DFT results

cubic Al1 Sb1 [F-43m], -1.5% equibiaxial strain in (110)
functional: mBJ
remark: doubtful
electron band mass: 0.38 m₀
experiment: unstrained Al1 Sb1 (F-43m): electron mass 0.3 m_e (optical)

trigonal Mo1 S1 Te3 W1 [P3m1], applied [11-20]–[0001] shear of +2.4%
functional: LDA
computed band gap E_g: 0.30 eV

Cs2Ge2Br3I3 [Pmmm], at 1 GPa
functional: LDA
computed band gap E_g: 0.00 eV

CoGe3Ni2Si3 [I-4m2]
functional: PBEsol
cell volume per atom: 13.8 Å3/atom

tetragonal Ca1 Nb2 O6 Sr1 [P4/mmm]
functional: MACE-MPA-0 (machine-learned potential)
cell volume per atom: 13.4 Å3/atom

rhombohedral C1 N1 Ti1 V1 [R3m]
functional: LDA
computed band gap E_g: 0.00 eV

monoclinic F8 Nb1 Sb1 [C2/m]
functional: PBE+D3(BJ)
density of electronic states g(E) within roughly 0.2 eV on either side of the Fermi level: 0.257 states/eV per atom

trigonal O2 Sn1 [P3₁21]
functional: PBE
computed band gap E_g: 1.84 eV
experiment: O2 Sn1 (P42/mnm): band gap 3.6 eV (bulk)

orthorhombic Ag2 S1 [Cmcm]
functional: PBEsol+U
remark: doubtful: it relaxed to a cell whose proportions differ from the given one's by over 8%
cell volume per atom: 19.4 Å3/atom
experiment: Ag2 S1 (P21/c): volume 18.93 Å³/atom (diffraction)

rhombohedral Ba2 La1 O6 Ta1 [R-3], -0.75% [0001] uniaxial strain
functional: PBE
remark: doubtful
harmonic average of the effective mass of holes over crystal directions: 1.991 m₀

trigonal Nb1 S1 Se1 [P3m1]
functional: PBE+D3(BJ)
cell volume per atom: 19.2 Å3/atom

hexagonal Mo1 S2 Ta1 Te2 [P-6m2], -1.6% [0001] uniaxial strain
functional: rev-vdW-DF2
density of electronic states g(E) within roughly 0.2 eV on either side of the Fermi level: 0.751 states/eV per atom
energy relative to the unstrained structure: 1.252 meV/atom
applied uniaxial stress (σ > 0 for tension): -0.956 GPa

monoclinic Cd1 O3 Sn1 [C2/m], -2% equibiaxial strain in (001)
functional: WC
computed E_g^dir: 0.628 eV
experiment: unstrained Cd1 O3 Sn1 (Pnma): band gap 3.0 eV (powder)

4H-SiC, P63mc starting geometry
functional: PBEsol
cell volume per atom: 10.4 Å3/atom
experiment: SiC (R3m): volume 10.33 Å³/atom (diffraction)

Re1 Se4 Ti1, isolated sheet
functional: MS2
density of electronic states g(E) within roughly 0.2 eV on either side of the Fermi level: 0.336 states/eV per atom

SnSi11 [P-4m2]
functional: PET-OMat-S (machine-learned potential)
c44: 63.37 GPa
polycrystalline Poisson's ratio ν (Hill average): 0.227
empirically estimated Vickers hardness: 8.107 GPa
polycrystalline longitudinal elastic wave velocity v_l: 7.432 km/s
v_t (polycrystal): 4.416 km/s
elastic-constant Debye temperature T_D: 523.6 K